Calculated properties

HSE06 hybrid DFT run on In2TiTe3 [P21/m] finished: calculated energy band gap = 0.00 eV
BEEF-vdW run on In6NP4As [P3m1] finished: mean atomic volume = 25.5 Å3/atom
PET-OMat-S (machine-learned potential) run on FePtSe4 [P21/c] (remark: without LO-TO splitting) finished: maximum zone-center phonon frequency (no LO-TO splitting) = 243 cm-1
r2SCAN+SOC run on L10 NiPt [P4/mmm], +1.2% biaxial strain in the (100) plane finished: net spin moment = 0.60 μB per atom; vs experiment: unstrained Ni0.5Pt0.5 (alloy, Fm-3m): saturation moment per atom 0.22 μB (average moment per atom)
r2SCAN meta-GGA run on MgWO4 [I41/a] finished: formation enthalpy = -2.55 eV/atom; vs experiment: MgWO4 (P2/c): formation enthalpy -366.3 kcal/mol, or -2.647 eV/atom (298 K)
MACE-MPA-0 (machine-learned potential) run on Mn3Pt2Fe3 [R-3m] (remark: not the ground state) finished: lowest optical phonon frequency at Γ (imaginary shown as negative) = 62.93 cm-1
r2SCAN meta-GGA run on NiCu4Al5 [P3m1] finished: mean atomic volume = 13.2 Å3/atom
mBEEF run on Bi2Te3 [P-3m1], -2% biaxial strain in the (0001) plane finished: hole effective mass (harmonic mean over directions) = 0.431 m₀; vs experiment: unstrained Bi2Te3 (R-3m): hole mass 0.21 m_e (300 K)